HSE06 hybrid DFT gives SnGeO2 [Pc] (+1% biaxial strain in the (010) plane, other dimensions held) a calculated smallest direct gap of 2.697 eV and a median energy of optical transitions of 5.620 eV.
B1WC gives Fe2Al3Ga [C2] a calculated smallest direct gap of 1.410 eV.
MVS predicts that MoO3 [Cmcm] (-2% uniaxial strain along [100]) has a calculated smallest direct gap of 1.317 eV. Experimentally, MoO3 (orthorhombic alpha-MoO3, Pnma) has a smallest direct gap of 3.2 eV (nanostructure, diffuse reflectance spectroscopy).
DD-r2SCANH predicts that Ba8Te3SeH8 [C2/m] has a calculated smallest direct gap of 2.953 eV.
DFT-LDA predicts that ScSb3Se6 [R-3m] (+1% isotropic strain within the (0001) plane) has a calculated smallest direct gap of 0.224 eV.
DFT-LDA gives 4H-germanium carbide [P6_3mc] (-1.5% uniaxial strain parallel to [0001]) a calculated smallest direct gap of 2.959 eV.
HSE06 hybrid DFT gives Nb2WHfO8 [Cmmm] (with the lattice vectors of Nb2WTiO8) (remark: doubtful) a calculated smallest direct gap of 0.593 eV.
r2SCAN meta-GGA gives K3BiAs6Se12 [P-3] (-1% uniaxial strain parallel to [1-100]) a calculated smallest direct gap of 1.801 eV.